Calculated properties

## KAg2Te2 (P21/m), (101) surface
r2SCAN+rVV10 results
surface energy: 0.4 J/m²

## HfRh2Sn2 (Pmmn)
r²SCAN results
enthalpy of formation: -0.7 eV/atom

## V6GaGe (Pm-3)
r²SCAN results
remark: the magnetic order is undecided
maximum local moment m_max: 0.96 μ_B
magnetization: 0.00 T
spin polarization ratio at the Fermi energy (absolute value): 0.00 %
magnetic energy difference ΔE = E_other − E_FM (lowest-energy other order): -2 meV per magnetic atom

## VNi2Ir (P4/mmm, tetragonal)
r²SCAN results
remark: the magnetic order is undecided
magnetization M: 0.0 Bohr magnetons per atom

## alacranite (As8S9), interstitial cobalt
r2SCAN+rVV10, against HSE06's band edges results
donor level below the CBM: 1.34 eV
acceptor ionisation energy (E_A − E_V): 1.88 eV
energy separation between the deepest defect level and the nearest band edge: 1.06 eV

## LaAl2Ge2 (P-3m1, trigonal)
r²SCAN results
enthalpy of formation: -0.6 eV/atom

## B2 FeCo (Pm-3m)
OFR2 results
maximum local moment m_max: 2.88 μ_B
magnetization: 2.41 T
spin polarization ratio at the Fermi energy (absolute value): 54 %
magnetic energy difference ΔE = E_other − E_FM (lowest-energy other order): 240 meV per magnetic atom
expt.: ordered moment = 2.9 μB (for Fe, ordered alloy, neutron diffraction and magnetometer), saturation magnetisation = 2.433 T (wairauite)

## CuPt-ordered In2SbAs
r2SCAN+rVV10 results
shear modulus of elasticity: 24 GPa
Young's modulus: 63 GPa

## HfZr2N4 (Pnma)
HSE results
calculated smallest direct band-gap energy E_g,dir: 1.98 eV
calculated band-gap energy (incl. SOC): 1.98 eV

## Sc2Hf3Ge4 (P21/c)
r2SCAN+rVV10 results
average volume per atom: 19 Å³/atom

## Zr2Al3C4 (P63/mmc), (0001) surface
RPBE results
energy of nitrogen adsorption with the revised Perdew–Burke–Ernzerhof (RPBE) functional: -0.48 eV

## Ba3Zr2S7 (I4/mmm, tetragonal)
r²SCAN results
calculated electronic band gap: 0.8 eV
expt.: Ba3Zr2S7 (P42/mnm): band gap = 1.28 eV (single crystal, 295 K, photoluminescence peak)

## Pb8Sn7IrTe16 (Cm, monoclinic), (20-1)-oriented surface
r2SCAN+rVV10 results
surface energy: 0.3 J/m²

## Sc2Co5B4 (Pbam, orthorhombic), (100)-oriented surface
r²SCAN results
adsorption energy of the undissociated H2 molecule with the r²SCAN meta-GGA: -0.28 eV

## Sr3Y2Ge3O12 (Ia-3d), start: r²SCAN
GW (G0W0 from r2SCAN) results
calculated electronic band gap: 5.9 eV

## Li2B (P-3m1)
r²SCAN results
crystal density: 0.94 g/cm3
formation energy ΔE_cp relative to the most competing phases: 50 meV per atom
E_coh: 3.23 eV/atom
DOS at the Fermi level: 0.26 per eV per atom